formula; symmetry; case; expt.; method; result
trigonal PbCu3S4; P3m1, no. 156; -; -; r²SCAN; "shear modulus 22 GPa; Young's modulus 60 GPa"
tetragonal ZrCuSiAs; P4/nmm, no. 129; -; -; r²SCAN; bulk modulus 133 GPa
orthorhombic Mg4TiN4; Cmcm, no. 63; -; -; evGW0 from r2SCAN; least direct gap by evGW0 3.64 eV
Ge3Si; P-4m2; interstitial Mg; -; the study of a defect (r2SCAN, against HSE06's band edges); "defect's formation energy in mid-gap, under the growth that favours it 2.55 eV; interstitial's formation energy in mid-gap, from its element 2.03 eV"
BiZr2O2; I4/mmm; (105) surface; -; r²SCAN; work function 4.12 eV
orthorhombic YScAl; Cmcm, no. 63; -; -; r2SCAN+rVV10; energy of formation -0.32 eV per atom
HfTiO4; P-1; -; HfTiO4 (Pbcn): density = 7.21 g/cm³; r²SCAN; "density 7.40 g/cm³; energy above competing phases 16 meV/atom; cohesive energy 7.28 eV/atom"
orthorhombic Ca2PbO4; Pbam, no. 55; -; optical gap = 2.94 eV (from a Tauc plot, at an unstated temperature, by diffuse reflectance, on a powder); HSE06; "calculated least direct gap 3.02 eV; calculated band gap with spin-orbit coupling 2.76 eV"